DFT results

At the SevenNet-l3i5+D3(BJ) (machine-learned potential) level, CO2 (carbon dioxide) (space group Pnma, no. 62) (initial space group Pna21) (remark: doubtful: it relaxed to a cell whose proportions differ from the given one's by over 8%) shows an enthalpy of formation of -1.32 eV/atom. According to WC, Cd5Be3S7Te (space group Cm, no. 8) (remark: doubtful: it includes the strain energy of another functional's geometry) has an enthalpy of formation of -0.68 eV/atom. According to MACE-MPA-0 (machine-learned potential), Fe9Al2Si (space group P-3m1, no. 164) has an enthalpy of formation of -0.20 eV/atom. According to WC, PtAsS (space group P213, no. 198) has an enthalpy of formation of -0.44 eV/atom. According to PBEsol, Nb4Co3Ni3Ti2 (space group Pm, no. 6) has an enthalpy of formation of -0.27 eV/atom. At the r²SCAN level, Cr6WSi (space group Pm-3, no. 200) shows an enthalpy of formation of 0.19 eV/atom. At the PBEsol level, cubic perovskite lanthanum iron oxide (remark: doubtful) shows an enthalpy of formation of -2.49 eV/atom. In the lab, LaFeO3 (Pnma) shows a formation enthalpy of -1351 kJ/mol, or -2.801 eV/atom (compiled experimental thermochemistry). According to MACE-MPA-0 (machine-learned potential), Co2PdFe4 (space group I4mm, no. 107) has an enthalpy of formation of 0.00 eV/atom. According to MACE-MPA-0 (machine-learned potential), Hf2MoCd (space group P4/mmm, no. 123) has an enthalpy of formation of -0.12 eV/atom. According to SCAN+rVV10, SrYAgSe3 (space group Cmcm, no. 63) (remark: doubtful: it includes the strain energy of another functional's geometry) has an enthalpy of formation of -1.72 eV/atom. According to HSE06, YNbO4 (yttrium orthoniobate) (space group I41/amd, no. 141) (remark: doubtful: it includes the strain energy of another functional's geometry) has an enthalpy of formation of -3.27 eV/atom. According to HSE06, HgZnSeTe (space group P3m1, no. 156) (remark: doubtful: it includes the strain energy of another functional's geometry) has an enthalpy of formation of -0.45 eV/atom. According to LDA, LiZrPdAl (space group P-43m, no. 215) (remark: doubtful: it includes the strain energy of another functional's geometry) has an enthalpy of formation of -0.53 eV/atom. According to PBEsol, Ti2Cl3Br3 (space group Amm2) (remark: doubtful: it includes the strain energy of another functional's geometry) has an enthalpy of formation of -1.57 eV/atom. According to PET-MAD-S 1.6 (machine-learned potential), Mg4Hf4Cu3AgIn4 (space group P-43m, no. 215) has an enthalpy of formation of -0.07 eV/atom. According to BLYP, TaRhCo4 (space group F-43m) (remark: doubtful: it includes the strain energy of another functional's geometry) has an enthalpy of formation of -0.11 eV/atom. At the r²SCAN level, CaCu4Sb12 (space group Im-3, no. 204) (remark: doubtful: it includes the strain energy of another functional's geometry) shows an enthalpy of formation of -0.02 eV/atom. According to r²SCAN, CoPtNi2Si4 (space group Amm2, no. 38) (ordering with Amm2 symmetry, 60% of pairs unlike) has an enthalpy of formation of -0.27 eV/atom. At the PBEsol level, TaVMoGa4 (space group I-4m2, no. 119) shows an enthalpy of formation of -0.16 eV/atom. According to LDA, Ni7AuSn8 (space group P-3m1) (remark: doubtful: it includes the strain energy of another functional's geometry) has an enthalpy of formation of -0.30 eV/atom. According to r²SCAN, Cu3BiTe4 (space group P-43m, no. 215) has an enthalpy of formation of -0.09 eV/atom. At the AM05 level, V2Si (space group I4/mcm, no. 140) (remark: doubtful: it includes the strain energy of another functional's geometry) shows an enthalpy of formation of -0.50 eV/atom. At the SCAN level, NbTa3C2 (space group C2/m, no. 12) (remark: doubtful: it includes the strain energy of another functional's geometry) shows an enthalpy of formation of -0.62 eV/atom. At the r²SCAN level, Mg4GeTeSe4 (space group I4/m) shows an enthalpy of formation of -1.09 eV/atom.